First-principles data

At the r²SCAN+rVV10 level, Hf3P2S3 (R-3m) shows a volume of 21.9 Å³ per atom.
At the DFT (r2SCAN) level, Mg2HfV (P4/nmm) shows a volume of 20.1 Å³ per atom.
According to r²SCAN+U+rVV10, FeSeCl7 (P1) has a volume of 26.6 Å³ per atom. Experiment gives FeSeCl7 (P1) a volume of 27.82 Å³/atom (diffraction).
At the DFT (r2SCAN) level, MgTa2N4 (P2/c) shows a volume of 11.6 Å³ per atom.
At the DFT (r2SCAN) level, BaAlO2(O2) (P-1) shows a volume of 15.6 Å³ per atom.
At the r²SCAN+rVV10 level, ordered In0.25Ga0.75Sb (I-42m) shows a volume of 29.9 Å³ per atom.
According to DFT (r2SCAN), scandium mononitride (ScN) (P63/mmc) has a volume of 11.4 Å³ per atom. As measured, ScN (Fm-3m) has a volume of 11.46 Å³/atom (diffraction).
At the r²SCAN+rVV10 level, BeGa2Te2 (P-3m1) shows a volume of 25.0 Å³ per atom.
At the DFT (r2SCAN) level, Pt2TiGe (P63/mmc) shows a volume of 16.1 Å³ per atom.
At the DFT (r2SCAN) level, zirconium monoboride (ZrB) (Pnma) shows a volume of 13.6 Å³ per atom.
At the DFT (PBEsol) level, CoPd2Zn3 (P4/mmm) shows a volume of 12.8 Å³ per atom.
According to r²SCAN+U, Rb2Fe2O3 (Cm) has a volume of 21.4 Å³ per atom.
According to r²SCAN+rVV10, Rb2PdCr2Te4 (P42/nnm) has a volume of 30.6 Å³ per atom.
At the r²SCAN+rVV10 level, GeWO5 (P21/c) shows a volume of 10.3 Å³ per atom.
According to DFT (r2SCAN), Li2SrCr2Se5 (P63/mmc) has a volume of 22.3 Å³ per atom.
At the DFT (r2SCAN) level, Th2O2S (P-3m1) shows a volume of 18.5 Å³ per atom.
According to DFT (r2SCAN), MgWAg2 (P4/nmm) has a volume of 17.2 Å³ per atom.
According to DFT (r2SCAN), B2 ScAl has a volume of 19.1 Å³ per atom.
At the DFT (PBEsol) level, La20Mn8AgC12Sb7 (Fm-3m) shows a volume of 21.9 Å³ per atom.
According to DFT (r2SCAN), Rb2K2TiSiF12 (R-3m) has a volume of 16.0 Å³ per atom.
According to r²SCAN+rVV10, VSbF8 (Imm2) has a volume of 11.2 Å³ per atom.
According to r²SCAN+rVV10, CoPo2 (P-3m1) has a volume of 25.1 Å³ per atom.
According to DFT (r2SCAN), Zr2TiO6 (P-1) has a volume of 13.3 Å³ per atom.
According to r²SCAN+rVV10, Nb2S5 (P21/m) has a volume of 20.1 Å³ per atom.